CaIrGaSi [R3m] was studied in r²SCAN, where its theoretical bandgap equals 0.0 eV.
Within SCAN, Hf<sub>2</sub>Ir<sub>6</sub>C [Fm-3m] is found to have a theoretical bandgap of 0.0 eV.
Co<sub>6</sub>ZnGaPb<sub>4</sub> [P6/mmm] was studied in HSE12s (remark: doubtful: the cell isn't fully relaxed), where its theoretical bandgap equals 0.0 eV.
Within HSE, Cs<sub>2</sub>PoI<sub>6</sub> [I4/m] (+4.5% biaxial strain in the (001) plane, other dimensions held) is found to have a theoretical bandgap of 2.2 eV.
ordered Hg<sub>0.75</sub>Zn<sub>0.25</sub>Te [Pm] was studied in HSE, where its theoretical bandgap equals 0.4 eV.
Within GGA-PBEsol, Ag<sub>4</sub>Zn<sub>2</sub>Ga [Cmmm] is found to have a theoretical bandgap of 0.0 eV.
GaAl<sub>2</sub>BSb<sub>4</sub> [Pmm2] was studied in SOGGA11-X, where its theoretical bandgap equals 2.1 eV.
Within HSE, Nb4Cu [Fmmm] is found to have a theoretical bandgap of 0.0 eV.
Within HSE, Rh<sub>3</sub>CuAl<sub>4</sub> [P4/mmm] is found to have a theoretical bandgap of 0.0 eV.
NaLiMgS2 [I-4m2] was studied in HSE, where its theoretical bandgap equals 3.5 eV.
Within PBEsol+SOC, SnSi<sub>3</sub>CGe<sub>3</sub> [P3m1] is found to have a theoretical bandgap of 0.0 eV.
VPd2Au [Fmmm] was studied in r²SCAN, where its theoretical bandgap equals 0.0 eV.
SrMgZn<sub>2</sub>H<sub>4</sub>F<sub>4</sub> [Cmmm] was studied in GGA-PBEsol, where its theoretical bandgap equals 3.1 eV.
MgAg<sub>2</sub>SiSe<sub>4</sub> [I-42m] was studied in BEEF-vdW, where its theoretical bandgap equals 0.7 eV.
In experiments on unstrained Ag (Fm-3m), the band gap is 0 eV (a metal, no gap). silver [Fm-3m] (-0.8% uniaxial strain along [111]) was studied in SCC-DFTB (tight binding), where its theoretical bandgap equals 0.0 eV.
Mg<sub>2</sub>Hg<sub>3</sub>Zn<sub>3</sub>Te<sub>8</sub> [P3m1] was studied in r²SCAN, where its theoretical bandgap equals 0.5 eV.